First-principles data

RbLaCu₂O₄ (rubidium lanthanum copper oxide) [No. 123]; r2SCAN; cell volume per atom 14.7 Å³/atom
intermetallic VPt [No. 221]; PBE; cell volume per atom 15.2 Å³/atom; vs measured: VPt (P4/mmm): volume 14.08 Å³/atom (diffraction)
Cs2SrBr2Cl2 [I4/mmm]; r²SCAN+rVV10; cell volume per atom 40.2 Å³/atom
SrAgTeF [P4/nmm]; HSE06; cell volume per atom 22.9 Å³/atom
NaMn₄O₈ (sodium manganese oxide) [No. 3]; r²SCAN+U; cell volume per atom 10.5 Å³/atom
Lu(BF4)F2 [I-4]; r2SCAN; cell volume per atom 12.9 Å³/atom
ScRhB₂ (scandium rhodium boride) [No. 62]; r2SCAN; cell volume per atom 11.3 Å³/atom
MoO3 [P21/c]; r²SCAN+rVV10; cell volume per atom 12.9 Å³/atom; vs measured: MoO3 (Pnma): volume 12.69 Å³/atom (diffraction)
ZnIn2Te4 [R3m]; r²SCAN+rVV10; cell volume per atom 32.2 Å³/atom
SrMg₄GeSb₂ [No. 166]; r2SCAN; cell volume per atom 27.0 Å³/atom
AgSn2SbTe4 [P4/mmm]; r²SCAN+rVV10; cell volume per atom 29.5 Å³/atom
CaMnO₂(OH)₂ [No. 15]; PBE; cell volume per atom 10.6 Å³/atom
intermetallic RbSrBi [No. 129]; r²SCAN+rVV10; cell volume per atom 46.9 Å³/atom
HfZrTa₄Si₂ (hafnium zirconium tantalum silicide) [No. 119]; PBE; cell volume per atom 18.3 Å³/atom
NaAgCrF₆ (sodium silver chromium fluoride) [No. 15]; r²SCAN+U; cell volume per atom 13.0 Å³/atom
KAl(CO₃)₂ [No. 148]; r²SCAN+rVV10; cell volume per atom 11.2 Å³/atom